Computed values

## HfSSe (C2/m, monoclinic)
PBE+D3(BJ) results
effective mass of electrons: 0.51 mₑ

## Sc2TiSiO7 (Cm), (010) surface, 8.7 Å film
PBEsol results
mean distance to the closest neighbouring atom: 1.773 Å
geometric slab thickness excluding atomic radii: 7.675 Å
shortest interatomic distance d_min: 1.625 Å

## In3Sb3Se2STe6, isolated sheet
PBEsol+D3 results
remark: doubtful: it includes the strain energy of another functional's geometry
alloy formation energy referenced to the corresponding InSbSeTe2 and InSbSTe2 sheets: -0.470 meV per atom

## YNbO4 (P21)
SevenNet-l3i5 (machine-learned potential) results
VRH shear modulus G: 65.50 GPa
Hill Young's modulus EH: 169.7 GPa
ν_VRH: 0.296
longitudinal wave velocity of the polycrystalline aggregate: 6.452 km/s
shear sound speed (polycrystalline): 3.474 km/s
θD^el: 497.1 K

## cubic indium mononitride, (1 1 0) surface, 7.1 Å film
BLYP results
ionisation energy: 5.00 eV

## Al4GaP5 (Cm, monoclinic)
HSEsol results
calculated maximum gap around the Fermi energy: 2.172 eV
calculated energy of the lowest unoccupied state relative to the highest occupied state: 2.172 eV

## gallium monoarsenide (I-4m2, tetragonal), Cd-on-Ga substitution (Cd_{Ga}), under -3% of biaxial strain in the (001) plane, 1 in 16
LDA results
remark: doubtful: it includes the strain energy of another functional's geometry
energy of substitution: 1.11 eV

## SnCdI3Br (Cm, monoclinic), isolated sheet, 2 layers
LDA results
cleaving energy: 0.19 J/m^2

## Ca2AgZn (Amm2)
PBEsol results
shear sound speed (polycrystalline): 1.977 km/s
θD^el: 223.0 K

## AlGaO3 (R3m, rhombohedral), neutral vacancy on the Al sublattice (V_{Al}) (6-fold site), 40-atom cell
PBEsol results
net μ_spin per cell: 2.997 Bohr magnetons
largest atomic spin magnetic moment: 0.376 Bohr magnetons

## Zn4RbAs3 (P4/mmm, tetragonal), neutral vacancy on the As sublattice (V_{As}) (8-fold site), 32-atom cell, from the pure elements
r2SCAN+rVV10 results
remark: doubtful: it includes the strain energy of another functional's geometry
energy of formation: 1.89 eV

## MgCdZn3Se5 (Imm2), (100) surface, 8.2 Å film
PBEsol results
specific surface energy: 0.40 J/m^2

## iridium(IV) oxide (Pa-3, cubic), (0 0 1) surface, 12.2 Å film
PBE results
remark: doubtful: it includes the strain energy of another functional's geometry
specific surface energy: 1.86 J/m^2

## MoPt2-type Ni2V
PBE results
ΔEf: -0.25 eV atom⁻¹

## Li3LaBi2 (P-3m1)
PBEsol results
V/N: 23.8 Å³ per atom
expt.: volume = 24.06 Å³/atom (200 K, diffraction)

## HgReO3 (Pm-3m)
r2SCAN results
V/N: 12.0 Å³ per atom

## Pt2SnS6 (C2/m, monoclinic), isolated sheet, 1 layer
r2SCAN+rVV10 results
remark: doubtful: it includes the strain energy of another functional's geometry
ΔEf: -0.48 eV atom⁻¹

## BiCuSCl2 (Cmcm, orthorhombic), neutral vacancy on the S sublattice (V_{S}), 30-atom cell
PBE+D3(BJ) results
calculated maximum gap around the Fermi energy: 0.591 eV
calculated energy of the lowest unoccupied state relative to the highest occupied state: 0.591 eV
expt.: BiCuSCl2 (Cmcm): optical gap = 1.25 eV (at an unstated temperature, by diffuse reflectance, on a polycrystalline sample)

## rutile-type silicon(IV) oxide, (1 1 0) surface, 5.9 Å film
r2SCAN+D4 results
CBM depth below vacuum: 3.49 eV
expt.: SiO2 (amorphous): electron affinity = 0.9 eV (300 K, approximate)

## ZrHfN2 (P-6m2, hexagonal), O-on-N substitution (O_{N}), under -1.2% of biaxial strain in the (0001) plane, 5.56% O
LDA results
near-Fermi-level density of states (DOS, window half-width ≈ 0.4 eV): 0.260 states/eV per atom

## YGe3 (Cmcm, orthorhombic), (0 0 1) surface, 9.7 Å film
r2SCAN results
mean distance to the closest neighbouring atom: 2.600 Å
geometric slab thickness excluding atomic radii: 8.119 Å
shortest interatomic distance d_min: 2.451 Å

## In4NPAs2 (P1)
PET-MAD-S 1.6 (machine-learned potential) results
V/N: 24.1 Å³ per atom

## BIBO (BIBO)
HSE06@PBE results
calculated maximum gap around the Fermi energy: 5.264 eV
calculated energy of the lowest unoccupied state relative to the highest occupied state: 5.264 eV
expt.: band gap = 4.55 eV (single crystal)

## pyrochlore bismuth tin oxide (Fd-3m, cubic)
rSCAN results
remark: doubtful: it includes the strain energy of another functional's geometry
ΔEf: -1.70 eV atom⁻¹

## GaAlIn3P5 (Cm, monoclinic), (0 1 0) surface, 6.0 Å film
PBEsol results
specific surface energy: 0.82 J/m^2

## ZrSi3O8 (C2, monoclinic), N-on-O substitution (N_{O}) (site 2 of 4), 1 in 16
SevenNet-0 (machine-learned potential) results
energy of substitution: 5.14 eV

## boron nitride (P-6m2, hexagonal), Si-on-B substitution (Si_{B}) (site 1 of 2), 1 in 18
r2SCAN+rVV10 results
net μ_spin per cell: 1 Bohr magnetons
largest atomic spin magnetic moment: 0.276 Bohr magnetons

## InScY2N4 (R3m, rhombohedral), neutral interstitial In (In_{i}), 32-atom cell, from the pure elements
LDA results
remark: doubtful: it includes the strain energy of another functional's geometry
energy of formation: 7.79 eV

## HgCd3Se4 (P-43m, cubic), neutral vacancy on the Cd sublattice (V_{Cd}), 32-atom cell
PBEsol results
mean outward displacement of first-shell atoms from the defect site: -0.261 Å
largest host-atom relaxation distance: 0.262 Å

## Zn4SnMgO6 (Cm, monoclinic)
PBE results
effective mass of electrons: 0.40 mₑ

## TaVC2 (P4/mmm, tetragonal)
r2SCAN results
near-Fermi-level density of states (DOS, window half-width ≈ 0.2 eV): 0.498 states/eV per atom
avg. Fermi velocity vF: 5.280 10⁵ m/s

## MoTaC2 (P-6m2, hexagonal)
PET-MAD-S 1.6 (machine-learned potential) results
remark: without LO-TO splitting
maximum zone-center phonon frequency (no LO-TO splitting): 676 cm-1